Calculated properties

MACE-MPA-0+D3(BJ) (machine-learned potential) predicts that In4TeSe2S (R3m) (biaxial ε_∥ = -1.5%, (0001) plane) has a volume of 29.8 Å³/atom.
DFT-PBEsol gives Ti5Zr (P-6m2) (at a pressure of 10 GPa) a volume of 16.3 Å³/atom.
DFT-r2SCAN predicts that Cu2LiCsBr6 (I-4m2) (at a pressure of 1.5 GPa) has a volume of 26.8 Å³/atom.
DFT-PBEsol gives Pb2Si3CGe4 (R3m) (at a pressure of 1.5 GPa) a volume of 21.8 Å³/atom.
GFN1-xTB (tight binding) predicts that InGa3O6 (Cm) (+0.5% biaxial strain in the (001) plane) has a volume of 11.9 Å³/atom.
DFT-PBE gives SnFeSm (Pnma) a volume of 22.2 Å³/atom.
DFT-PBEsol gives Zr3HfC4 (Pm-3m) (biaxial ε_∥ = +2.4%, (110) plane) a volume of 13.0 Å³/atom.
DFT (LDA) gives cubic BaZrO3 (Pm-3m) a volume of 14.3 Å³/atom. In experiments on it, the volume is 14.73 Å³/atom (diffraction).
PET-OMAD-S (machine-learned potential) gives GaIn3N4 (Pm) (biaxial ε_∥ = +2%, (001) plane) a volume of 14.8 Å³/atom.
revPBE gives RuNiCoSi6 (Imm2) a volume of 14.0 Å³/atom.
DFT-PBE gives NiSi2 (Fm-3m) a volume of 13.5 Å³/atom. Experimentally, it has a volume of 13.17 Å³/atom (diffraction).
PET-OMAD-S (machine-learned potential) predicts that CuMgPCl (Pmm2) has a volume of 20.9 Å³/atom.
BLYP gives Cr2TiGe6 (C222) (biaxial ε_∥ = -1.5%, (001) plane) a volume of 15.9 Å³/atom.
DFT-PBE predicts that calcite-type AlBO3 (R-3c) has a volume of 8.1 Å³/atom. In experiments on it, the volume is 7.91 Å³/atom (diffraction).
MACE-MPA-0 (machine-learned potential) predicts that Sn4CoMn (I422) has a volume of 19.5 Å³/atom.
PET-OMat-S (machine-learned potential) predicts that Ti3Zr2N5 (R-3m) (uniaxial [1-100] strain of +2%) has a volume of 10.7 Å³/atom.
SevenNet-0 (machine-learned potential) gives Cu3Ni3Co2 (P4mm) (biaxial ε_∥ = +2%, (110) plane) a volume of 11.3 Å³/atom.
MACE-MPA-0+D3(BJ) (machine-learned potential) predicts that B2NAs (P-4m2) (biaxial ε_∥ = -1%, (110) plane) (remark: doubtful: it relaxed to a cell whose proportions differ from the given one's by over 8%) has a volume of 9.4 Å³/atom.
GFN1-xTB (tight binding) predicts that SiGe (C2/c) (at 1.5 GPa) has a volume of 22.7 Å³/atom.
LDA+SOC gives TiPtS2Se2 (P2/m) a volume of 19.1 Å³/atom.
DFT-PBEsol predicts that HfGeTi2O8 (P2) (biaxial ε_∥ = -1.2%, (001) plane) has a volume of 11.7 Å³/atom.
DFT (LDA) predicts that Pb2TiHfO6 (Pmm2) (-3% biaxial strain in the (001) plane) has a volume of 12.9 Å³/atom.
vdW-DF-cx predicts that Li2O (Pn-3m) has a volume of 12.7 Å³/atom. Experiment gives Li2O (Fm-3m) a volume of 8.23 Å³/atom (diffraction).
SevenNet-0+D3(BJ) (machine-learned potential) gives AlGa3O6 (Cm) (uniaxial [001] strain of -2%) a volume of 10.3 Å³/atom.